Computed values

Within DFT-PBEsol, a (010) film of Nb5Ni (about 13 Å thick ({110} on the underlying cubic axes), with Ta for the outermost Nb) is found to have a density of states within about 0.2 eV of the Fermi level of 1.187 states/eV per atom.
Sn substituting for Al in ordered Hf1.5Ti1.5Al [#47] (1 of 8 replaced) was studied in PET-MAD-S 1.6 (machine-learned potential), where its substitution energy equals -0.20 eV.
Nb4Ru5Ni (110) [#12] (film 8.0 angstroms in thickness) was studied in DFT-PBEsol, where its density of states within about 0.2 eV of the Fermi level equals 0.984 states/eV per atom.
Within DFT-r2SCAN, Ni substituting for Pt (next to 4 Mo and 8 Pt) in MoPt3 [#47] (doped with 8.33% nickel) is found to have a lattice constant a of 2.758 Å, a lattice constant b of 3.946 Å, a lattice constant c of 5.493 Å, a mean distance from the doped site to its 12 nearest neighbours of 2.725 Å and a change in volume per atom of -1.555 %.
Sn substituting for Ge in Y4Ge2N [I4/mmm] (1 in 10) was studied in r²SCAN+SOC, where its density of states within about 0.4 eV of the Fermi level equals 0.603 states/eV per atom.
LaPt4Ni [P6/mmm] was studied in DFT-r2SCAN, where its energy of formation equals -0.78 eV per atom.
Within HSE12, PtPd6Cu [#123] is found to have a density of states within about 0.4 eV of the Fermi level of 0.898 states/eV per atom.
A two-dimensional (2D) nanosheet of Al2S2Se [#12] (number of layers: 2) was studied in HISS (remark: doubtful), where its mean electron mass equals 0.74 electron masses.
The (11-20) surface of Nb4AgSnC2 [P-6m2] (7.9 Å film) was studied in DFT (LDA), where its calculated band gap equals 0.00 eV.
Se substituting for O (site 3 of 3) in WPO5 [C2/c] (1 in 20) was studied in DFT-r2SCAN, where its lattice constant a equals 7.171 Å, its lattice constant b equals 8.041 Å, its lattice constant c equals 7.255 Å, its mean distance from the doped site to its nearest neighbour equals 2.142 Å and its change in volume per atom equals 3.507 %.
Within DFT-r2SCAN, L10 CoPt [P4/mmm] is found to have a net moment of 1.21 μB per atom. When it is measured, the net moment is 1.2 μB/atom.
CoNi (10-11) [#164] (film 8.2 angstroms in thickness) was studied in DFT-PBEsol, where its net moment equals 1.19 μB per atom.
TiWN2 (11-20) [#156] (film 6.1 angstroms in thickness) was studied in DFT-PBEsol, where its density of states within about 0.2 eV of the Fermi level equals 0.538 states/eV per atom.
Within DFT (LDA), Te substituting for Se (6-fold site) in Bi8Se3 [#12] (1 of 9 replaced) (remark: doubtful: it includes the strain energy of another functional's geometry) is found to have a substitution energy of 0.37 eV.
A neutral Nb vacancy in NbSeBr3 [P2/c] (40-atom cell, from the pure elements) was studied in HSE06+D3(BJ) (remark: doubtful: it includes the strain energy of another functional's geometry), where its defect formation energy equals 4.75 eV.
Within PBEsol+DMFT, lithium manganese(II) phosphate [#63] (remark: not the ground state) is found to have a largest lasting moment of a d shell in the paramagnet of 4.858 μB and a largest instantaneous moment of a d shell of 4.872 μB.
A sheet of Ni5GeS2 [I4/mmm] (1 layer) was studied in r²SCAN+rVV10, where its cleavage energy equals 0.50 J/m².
Within DFT-r2SCAN, YRhNiB2C [#119] is found to have a volume of 11.5 Å³ per atom.
ordered CsYS1.5Te0.5 (11-20) [#156] (film 4.1 angstroms in thickness) was studied in r²SCAN+D3(BJ) (remark: doubtful: it includes the strain energy of another functional's geometry), where its surface energy equals 0.44 J/m².
In substituting for Cd in Cs3CdCl5 [#140] (1 of 4 replaced) was studied in HLE16, where its net spin moment of the cell equals 1.006 μB and its largest spin moment on one atom equals 0.440 μB.
Within DFT-r2SCAN, a two-dimensional (2D) nanosheet of plumboselite (Pb3SeO5) [#36] (1L) is found to have an ionization potential of 5.71 eV.
Within MS-PBEl, Ti substituting for Ca in Ca2MgAg4Al3 [P-4m2] (25% Ti) is found to have a density of states within about 0.4 eV of the Fermi level of 0.460 states/eV per atom.
IrPtGe4 [#141] was studied in DFT-PBEsol, where its elastic constant C33 equals 172.3 GPa, its elastic constant C44 equals 30.85 GPa, its Poisson's ratio (Hill average) equals 0.421, its longitudinal speed of sound in a polycrystal equals 4.086 km/s, its transverse speed of sound in a polycrystal equals 1.508 km/s and its elastic Debye temperature equals 196.4 K.
Within DFT-r2SCAN, CaCu2Zn3 [#191] is found to have a density of states within about 0.4 eV of the Fermi level of 0.430 states/eV per atom.